DD-r2SCANH gives Sc-site Gd in wolframite-type ScTaO4 (sublattice concentration 1/4) a calculated maximum bandgap in the neighbourhood of the Fermi energy of 6.536 eV, a calculated HOMO-LUMO gap of 6.536 eV, a total spin moment per cell of 7 μB and a largest atomic spin magnetic moment of 6.797 μB.
HSE12s predicts that La4LuScO9 [#8] has a calculated maximum bandgap in the neighbourhood of the Fermi energy of 5.399 eV and a calculated HOMO-LUMO gap of 5.399 eV.
In the lab, HfS3 (P21/m) shows a band gap of 1.95 eV. HSE06 predicts that HfS3 [#11] has a calculated maximum bandgap in the neighbourhood of the Fermi energy of 2.051 eV and a calculated HOMO-LUMO gap of 2.051 eV.
vdW-DF predicts that Mg4STe3 [Pmm2] has a calculated maximum bandgap in the neighbourhood of the Fermi energy of 2.152 eV and a calculated HOMO-LUMO gap of 2.152 eV.
Experiment gives Ta2O5 (phase not stated) a band gap of 4.0 eV (n-type). DD-r2SCANH gives Ta-site Pd in Ta2O5 [#65] (Pd doping level: 12.5%) a calculated maximum bandgap in the neighbourhood of the Fermi energy of 1.259 eV, a calculated HOMO-LUMO gap of 1.136 eV, a total spin moment per cell of 1 μB and a largest atomic spin magnetic moment of 0.341 μB.
GW (G₀W₀@r2SCAN) gives BaLa2PdO5 [#127] a calculated maximum bandgap in the neighbourhood of the Fermi energy of 4.182 eV and a calculated HOMO-LUMO gap of 4.182 eV.
HSE06 predicts that Ca-site Y in CaCr2O6 [#12] (sublattice concentration 1/4) has a calculated maximum bandgap in the neighbourhood of the Fermi energy of 1.070 eV, a calculated HOMO-LUMO gap of 0.000 eV, a total spin moment per cell of 9 μB and a largest atomic spin magnetic moment of 1.596 μB.
r²SCAN gives Al-site Zn (4-fold site) in Ca2Al2O5 [#69] (sublattice concentration 1/8) (remark: doubtful: the moment doesn't fit the electron count, so bands are partly filled on this k-mesh) a calculated maximum bandgap in the neighbourhood of the Fermi energy of 4.181 eV and a calculated HOMO-LUMO gap of 0.000 eV.
HSE06 gives SnGe7Se8 [#6] a calculated maximum bandgap in the neighbourhood of the Fermi energy of 1.293 eV and a calculated HOMO-LUMO gap of 1.293 eV.
HSEsol predicts that In-site Cd in InGaAlN3 [#9] (sublattice concentration 1/6) has a calculated maximum bandgap in the neighbourhood of the Fermi energy of 2.261 eV, a total spin moment per cell of 1 μB and a largest atomic spin magnetic moment of 0.328 μB.
r²SCAN gives a neutral O monovacancy in CsC2O2 [#12] (40-site supercell) a calculated maximum bandgap in the neighbourhood of the Fermi energy of 2.485 eV and a calculated HOMO-LUMO gap of 2.485 eV.
HSE06 predicts that Al8PAs5Sb2 [#6] has a calculated maximum bandgap in the neighbourhood of the Fermi energy of 1.462 eV and a calculated HOMO-LUMO gap of 1.462 eV.